In the lab, GaAs0.8P0.2 (alloy, F-43m) shows a band gap of 1.65 eV (300 K, direct, electroreflectance). Within DFT-HSE06, orthorhombic ordered GaAs0.8P0.2 [Imm2] is found to have a calculated smallest direct gap of 1.628 eV.
Within DFT-r2SCAN, tetragonal Rb2SeO2F4 [I4/mmm] is found to have a calculated smallest direct gap of 3.817 eV.
CsAgHfF6 [P312] (+6.75% shear strain between [1-100] and [11-20]) was studied in DFT (LDA), where its calculated smallest direct gap equals 2.991 eV.
Within TPSS, trigonal Sn3ZrS7Se [P3m1] is found to have a calculated smallest direct gap of 1.292 eV.
Within HISS+SOC, BeHg2Te3 [P3m1] is found to have a calculated smallest direct gap of 0.640 eV.
orthorhombic Ga2BP3 [Imm2] was studied in DFT-PBEsol, where its calculated smallest direct gap equals 1.027 eV.
LiBGeO4 [I-4] (on the lattice of LiBSiO4) was studied in DFT-HSE06, where its calculated smallest direct gap equals 7.357 eV.
Within TM, tetragonal In2ScYN4 [P-42m] is found to have a calculated smallest direct gap of 1.266 eV.
C2BrNO [P-1] was studied in DD-PBE0, where its calculated smallest direct gap equals 6.957 eV.
Within r²SCAN+rVV10, rhombohedral ordered AlSe0.5S0.5 [R3m] (on the lattice of Ga2SeS) is found to have a calculated smallest direct gap of 2.734 eV.
In experiments on Lu2O3 (cubic, Ia-3), the band gap is 5.8 eV. orthorhombic Lu2O3 [Pbcn] was studied in DD-r²SCANH, where its calculated smallest direct gap equals 6.937 eV.
Measurements on unstrained KGaSnS4 (cubic, Pa-3) find a band gap of 2.1 eV. Within TM, KGaSnS4 [I-4] (-0.75% biaxial strain in the (001) plane) is found to have a calculated smallest direct gap of 2.734 eV.
Within TASK, tetragonal CuScOTe [P4/nmm] is found to have a calculated smallest direct gap of 1.375 eV.
BaSrPCl [R3m] was studied in DFT-HSE06, where its calculated smallest direct gap equals 2.187 eV.
hexagonal RhAuO2 [P6_3/mmc] was studied in DFT-HSE06, where its calculated smallest direct gap equals 2.524 eV, its Voigt–Reuss–Hill shear modulus equals 60.38 GPa, its Hill-averaged Young's modulus equals 164.0 GPa, its elastic stiffness c11 equals 271.9 GPa, its elastic stiffness c12 equals 113.6 GPa and its elastic stiffness c13 equals 150.4 GPa.
Within DFT-HSE06, rhombohedral AuYSe2 [R-3m] is found to have a calculated smallest direct gap of 3.217 eV.
monoclinic GaBr [C2/m] was studied in HSE06+D3(BJ), where its calculated smallest direct gap equals 1.473 eV.
When H2 (solid, P63/mmc) is measured, the optical gap is 10.9 eV (electronic excitation threshold at zero pressure). Within GW (G0W0 from r²SCAN), cubic H [Pa-3] is found to have a calculated smallest direct gap of 15.96 eV.
trigonal Hg2Cd4STe5 [P3m1] (+1% biaxial strain in the (0001) plane) was studied in DFT-HSE06, where its calculated smallest direct gap equals 0.437 eV, its E(ε) − E(0) equals 1.623 meV atom⁻¹ and its average in-plane stress (tensile positive) equals 0.744 GPa.
Within DFT-HSE06, orthorhombic K5H4Cl [Immm] (on the lattice of Rb5H4Cl) is found to have a calculated smallest direct gap of 4.486 eV.
Within HISS, Ga6Se5S [P3m1] (at 1.5 GPa) is found to have a calculated smallest direct gap of 2.263 eV.
Within HSE03, orthorhombic AuLuOSe [Cmme] is found to have a calculated smallest direct gap of 0.991 eV.
In experiments on unstrained SrO (NaCl structure, Fm-3m), the smallest direct gap is 5.79 eV (2 K, at X). Within DFT-HSE06, rock-salt SrO [Fm-3m] (+1.2% biaxial strain in the (110) plane) is found to have a calculated smallest direct gap of 4.876 eV.
Within GW (G0W0 from HSE06), orthorhombic ordered Sn0.5Si0.5O2 [Cmmm] (at 5 GPa) is found to have a calculated smallest direct gap of 5.408 eV.
When unstrained AgInO2 (3-layer polytype, R-3m) is measured, the smallest direct gap is 3.0 eV (powder, diffuse reflectance). delafossite AgInO2 [R-3m] (+1.2% uniaxial strain along [1-100]) was studied in GW (G0W0 from r²SCAN), where its calculated smallest direct gap equals 2.502 eV.
AgHg2AlSe2S2 [Cm] was studied in DFT-HSE06, where its calculated smallest direct gap equals 0.930 eV.
tetragonal SnZnCu2S4 [I-42m] (+0.75% uniaxial strain along [100]) was studied in r²SCANh, where its calculated smallest direct gap equals 1.051 eV, its E(ε) − E(0) equals 0.184 meV atom⁻¹ and its σ_uniaxial (tensile > 0) equals 0.401 GPa.
trigonal Ba2H3Br [P-3m1] (+4.5% shear strain between [11-20] and [1-100]) was studied in DFT-r2SCAN, where its calculated smallest direct gap equals 2.950 eV.
Within optB88-vdW+U, beta-Zn2P2O7 [C2/m] is found to have a calculated smallest direct gap of 5.014 eV.
When Ga0.2In0.8Sb (alloy, F-43m) is measured, the band gap is 0.23 eV (polycrystal, 300 K, electrical and optical). In4GaSb5 [I-4] was studied in DFT-HSE06, where its calculated smallest direct gap equals 0.337 eV and its directionally averaged hole effective mass (harmonic mean) equals 0.048 m_e.
Within evGW@r²SCAN, monoclinic LaBaCl5 [C2/c] is found to have a calculated smallest direct gap of 7.691 eV.
trigonal V2Ag2MgBaO8 [P-3] (+2.25% uniaxial strain along [1-100]) was studied in AM05, where its calculated smallest direct gap equals 3.002 eV.